Calculated properties

With PBEsol, we obtain for La₂PtPd₂ (Immm) a mean atomic volume of 22.1 Å³ per atom.
With PBEsol, we obtain for MoWCoNi₂Si₄ (Cm) a mean atomic volume of 13.8 Å³ per atom.
Calculations on MgZrZn₂ (P4/mmm) with r2SCAN yield a mean atomic volume of 17.7 Å³ per atom.
Calculations on Zr10Cu4InGa (Cmmm) with r2SCAN yield a mean atomic volume of 19.3 Å³ per atom.
Calculations on SrHfO₃ (Ima2) with HSE06 yield a mean atomic volume of 14.9 Å³ per atom.
Calculations on ScMo₂Al₂In₂ (Imm2) with HISS yield a mean atomic volume of 18.0 Å³ per atom.
Calculations on Rb₂SnZn₂Te₄ (C2/m) with PET-MAD-S 1.6 (machine-learned potential) yield a mean atomic volume of 34.2 Å³ per atom.
Calculations on Bi₂TeSe₂ (Cm) with SCAN+rVV10 yield a mean atomic volume of 31.2 Å³ per atom. When Bi2TeSe2 (R-3m) is measured, the volume is 29.43 Å³/atom (diffraction).